* intermetallic Hf$_3$ZrV$_8$ in P3m1, no. 156: r2SCAN meta-GGA enthalpy of formation 0.03 eV atom⁻¹
* intermetallic Ba$_4$Ag$_3$Al in Pmm2, no. 25: r2SCAN meta-GGA DOS at the Fermi level 0.66 per eV per atom
* BrCl$_4$Li in P$\bar{1}$, no. 2: HSE06 hybrid DFT computed minimum direct band gap 3.26 eV, computed energy gap including spin-orbit interaction 3.21 eV
* calcium vanadium oxide CaV$_2$O$_4$ in R3m, no. 160: HSE06 hybrid DFT computed minimum direct band gap 2.73 eV [measured: CaV2O4 (calcium ferrite type, Pnma): optical gap 0.07 eV (polycrystal, optical conductivity)]
* cesium neodymium mercury selenide CsNdHgSe$_3$ in Cmcm, no. 63: r2SCAN+rVV10 K/G 1.58, longitudinal sound velocity v$_L$ 2.81 km/s, shear sound velocity 1.65 km/s, mean sound velocity v$_m$ 1.83 km/s, Debye temperature θ$_D$ 171 K, glass limit of κ$_{lat}$ 0.34 W/m-K
* Ge$_4$N$_6$Sr$_{11}$ in P4/nbm, no. 125: r2SCAN meta-GGA cell volume per atom 23.6 Å³ per atom [measured: volume 23.56 Å³/atom (173 K, diffraction)]
* Ce$_2$Cl$_5$I in Pm, no. 6: HSE06 hybrid DFT computed band-gap energy 4.22 eV
* GdHPo in P$\bar{6}$m2, no. 187: r2SCAN meta-GGA H NQCC (absolute value) 0.023 MHz, frequency of the uppermost H NQR line 0.017 MHz, EFG tensor eigenvalue V$_{zz}$ for Po 18.3 ×10²¹ V/m², η of the EFG at Po 0.00
* intermetallic Ta$_2$MnCo$_3$ in R$\bar{3}$m, no. 166: r2SCAN meta-GGA average Ta Bader charge 0.98 e, average Mn Bader charge 0.03 e, average Co Bader charge -0.66 e
* gadolinium gold selenide GdAuSe$_2$ in P$\bar{4}$2$_1$m, no. 113: r2SCAN meta-GGA m*$_{DOS}$ (electrons) 0.23 m0, effective DOS N$_c$ (T = 300 K) 2.8e+18 cm^-3, energy difference from the first conduction band to the next with the same spin 0.85 eV, effective mass of holes 0.67 m0, hole DOS effective mass 0.86 m0, VB effective density of states at room temperature 2e+19 cm^-3
* ZnBeS2 in Pmn21: r2SCAN meta-GGA Be NQCC (absolute value) 0.077 MHz, frequency of the uppermost Be NQR line 0.039 MHz
* In$_2$La$_6$NO in Fm$\bar{3}$m, no. 225: r2SCAN+rVV10 ħω_p 3.12 eV, root-mean-square Fermi velocity 4.76 ×10⁵ m/s, ρ$_0$ × λ 25.1 ×10⁻¹⁶ Ω m²
* CaGa2 in Imma: r2SCAN meta-GGA wavelength at the reflectance minimum 670 nm, reflectance at the dip minimum 53 %
* Ge2TeSe in Pm: r2SCAN+rVV10 44 component of the elastic stiffness tensor in Voigt notation 15.0 GPa, 55 component of the elastic stiffness tensor in Voigt notation 11.9 GPa, 66 component of the elastic stiffness tensor in Voigt notation 56.7 GPa, 15 component of the elastic stiffness tensor in Voigt notation 6.6 GPa, 25 component of the elastic stiffness tensor in Voigt notation 6.8 GPa, 35 component of the elastic stiffness tensor in Voigt notation 8.2 GPa
* intermetallic Pt$_2$ZnGa in P4/mmm, no. 123: r2SCAN meta-GGA bare conduction-electron plasma energy E$_p$ 7.47 eV, smallest principal value of unscreened ħω_p 6.16 eV, energy of the lowest-lying plasmon 16.14 eV, Q$_{LSP}$ (−ε′/ε″) at 633 nm 0.26, solar absorptance α$_s$ (opaque) 37 %, daylight transmittance of a 10 nm film 39 %
* Zr4RhN2 in Cmcm: r2SCAN meta-GGA CIE L* 75, CIELAB a* (+ red, − green) 1, CIELAB b* 9, C* value in CIELAB color space 9